Ag2BeGeS4 (I-4) / r2SCAN+rVV10 / bulk modulus B: 74 GPa
Zn3Al2Se6 (R3) / HSE06 / enthalpy of formation: -0.93 eV/atom
Li4BiInO6 (C2) / r²SCAN / density ρ: 5.91 g cm⁻³ / formation energy ΔEcp relative to the most competing phases: -2 meV per atom / cohesion energy: 4.09 eV/atom
SrNiSn2 (Cmcm) / r2SCAN+rVV10, for the best-conducting or the mean polarisation (remark: above a zero of ε1 at 1.92 eV that is too damped to count) / energy of the lowest-lying plasmon mode for the most conducting or the mean polarization: 12.53 eV
Ti3MoGa2 (Cmmm) / r2SCAN, from the optical spectrum / free-carrier plasma energy: 2.29 eV
Ba2ZnIn7 (P-4m2) / r2SCAN+rVV10 / width of the photon-energy interval showing hyperbolic behaviour: 0.00 eV / C* (CIE L*C*h): 3 / lightness index L*: 82 / a* (+ red, − green): 0.00 / b* value: -3 / minimum plasma energy over polarizations: 2.52 eV
InAl2F9 (P-3c1), temperature: 300, grain: 20 / r²SCAN / lattice thermal conductivity along [001] at 300 K obtained by solving the BTE with r2SCAN force constants: 6.74 W/(m K)
Ag2HgSnTe3S (Cm) / HSE06 / computed bandgap energy: 0.52 eV
LiNb2Ru3 (P-3m1) / r2SCAN, from the Fermi surface / average plasma frequency: 4.69 eV
Ag2TeS (Cmc2_1) / r2SCAN+rVV10 / mean atomic volume: 24.2 A^3/atom
Ag2InGaO4 (P2/m), temperature: 300, mass of: Ga, mass: 114.8 / Boltzmann equation in the hybrid HSE06, with Ga's mass set to 114.8 / direction-averaged lattice thermal conductivity κ_lat at 300 K from the HSE06 phonon BTE with one element's atomic mass altered: 13.33 W/(m K) / κL along the highest-κL direction with one element's mass modified (BTE, HSE06, 300 K): 21.36 W/(m K) / lattice thermal conductivity along the least conductive direction at 300 K (BTE, HSE06, atomic mass of one element changed): 8.70 W/(m K) / phonon thermal conductivity anisotropy (highest/lowest direction) at 300 K from the Boltzmann equation in HSE06, with mass substitution on one element: 2.45 / HSE06-BTE mean phonon thermal conductivity κph at 300 K with no isotope disorder and the mass of one element substituted: 13.42 W/(m K) / HSE06-BTE average phonon linewidth normalized by frequency at 300 K with mass substitution on one element: 2.24 %
beta-InSe (P63/mmc), (0001) surface / r2SCAN+rVV10 / VBM depth below vacuum: 5.94 eV
Hf3NbN4 (R-3m) / r²SCAN / enthalpy of formation: -1.73 eV/atom
L12 Ni3Ge (Pm-3m), spin-orbit: if heavy / r²SCAN / phonon-limited resistivity along the most conductive direction at 300 K: 37.27 μΩ·cm / maximum-to-minimum directional resistivity ratio: 1.00 / r2SCAN Ziman electron-phonon resistivity at 77 K, SOC-corrected where applicable: 5.41 μΩ·cm / temperature coefficient of the phonon-limited resistivity at 300 K (r2SCAN, with any spin-orbit correction): 0.366 % per K / electron transport relaxation time τtr at 300 K (Drude model, r2SCAN, incl. any SOC correction): 36.0 fs / plasma frequency (r2SCAN, with any SOC correction): 1.91 eV
SrNi2Al9 (P6/mmm) / r2SCAN, from the optical spectrum / free-carrier plasma energy: 4.23 eV
SrPd3Ga2 (P6/mmm) / r²SCAN / enthalpy of formation: -0.81 eV/atom
Sc4CS2 (Cmmm) / r²SCAN / total magnetic moment per atom: 0.00 μB per atom
Th3Sb2As2 (I2_13) / r2SCAN+rVV10, harmonic / one-dimensional root-mean-square displacement of antimony at 298 K from dispersion-corrected r2SCAN: 0.0765 Å
Fe2GeO4 (Fd-3m) / r²SCAN / minimum optical phonon frequency at q = 0: 121 cm⁻¹
K3AuO (Pm-3m) / Boltzmann equation in r2SCAN / r2SCAN BTE mode-averaged phonon linewidth normalized by frequency at 300 K: 24.19 %
LiCoPO4 (Cc) / r2SCAN+U / mean atomic volume: 12.0 A^3/atom; vs experiment: LiCoPO4 (Pnma): volume = 10.15 Å³/atom (298 K, diffraction)
BaPtBi (P-6m2) / r2SCAN+rVV10, with independent particles / thin-film extinction coefficient (k) at λ = 365 nm: 1.72 / n_film(365 nm): 2.61
rock-salt YAs (Fm-3m) / r2SCAN+rVV10 / mean atomic volume: 24.4 A^3/atom; vs experiment: volume = 24.21 Å³/atom (diffraction)
C1b MnPtSn (111) / r²SCAN / E_surf: 1.04 J/m2
Ag2MgGeSe4 (I-4) / AMSET without the carriers' screening of phonons (r2SCAN's bands fitted to HSE06's, with spin-orbit coupling) / AMSET-calculated electron mobility μe at 600 K: 130 cm2/V·s / n-type PF_max at 600 K calculated with AMSET: 4.6 μW/(cm K²) / Seebeck coefficient calculated with AMSET at 600 K and an electron concentration of 10¹⁹ cm⁻³: -171 uV/K / zT_max (n-type, 600 K, assumed κ_lat): 0.23 / AMSET electron mobility along the second-best axis at 600 K: 124 cm2/V·s / Fröhlich scattering rate for electrons in the pristine material at 600 K: 70.2 per ps
Li2SrSiTe4 (I-42m) / r2SCAN+rVV10 / a-axis lattice thermal conductivity at 300 K (r2SCAN, phonon BTE): 1.57 W/(m K) / κph(300 K) parallel to b from the Peierls–Boltzmann equation at the r²SCAN level: 1.57 W/(m K) / lattice thermal conductivity along [001] at 300 K obtained by solving the BTE with r2SCAN force constants: 1.27 W/(m K) / Λ50 at 300 K (phonon BTE, r2SCAN): 16.5 nm / isotopically pure average lattice thermal conductivity at 300 K (r2SCAN, BTE): 1.50 W/(m K) / 4ph scattering rate Γ_4ph normalised by the total rate for heat-carrying modes at 300 K (BTE with r2SCAN force constants): 11.4 %
TmCu3S3 (R-3) / HSE06 / a-axis lattice thermal conductivity at 300 K (BTE, HSE06): 1.36 W/(m K) / lattice thermal conductivity along the b axis at 300 K from the Boltzmann transport equation with HSE06: 1.36 W/(m K) / HSE06 lattice thermal conductivity κ_lat in the c direction at 300 K from the phonon Boltzmann equation: 1.31 W/(m K) / phonon mean free path at 50% cumulative lattice thermal conductivity at 300 K (BTE, HSE06): 20.5 nm / mean phonon thermal conductivity κph at 300 K for isotopically pure material (Boltzmann transport, HSE06): 1.35 W/(m K) / Γ_4ph/Γ_total of heat-carrying modes (300 K, BTE, HSE06): 23.0 %
MgGaF5 (C222_1) / an optimally tuned hybrid (PBE-based, with a spin-orbit correction) / computed Eg^dir − Eg (optimally tuned hybrid): 0.07 eV
ordered inverse spinel Zn2SnO4 (P4_122) / r²SCAN / enthalpy of formation: -1.73 eV/atom
ullmannite-type IrSbSe / HSE06 / highest Γ-point phonon frequency without LO–TO splitting (HSE06): 247 cm⁻¹ / Raman scattering efficiency of the strongest peak in the 150–450 cm⁻¹ range (HSE06): 1870.2 10⁻⁹ per cm and steradian / HSE06 differential Raman cross section per unit volume summed over all non-LO lines between 150 and 450 cm⁻¹: 3491.4 10⁻⁹ per cm and steradian / HSE06 peak area of the strongest Raman mode in the 150–450 cm⁻¹ region, normalized to the area of the entire spectrum: 42 % / dominant Raman peak position (HSE06, 150–450 cm⁻¹ window): 228 cm⁻¹
SrLaMgRuO6 (Pc) / r²SCAN / bulk modulus B: 149 GPa
Pd6Te (R-3m) / r²SCAN / total magnetic moment per atom: 0.00 μB per atom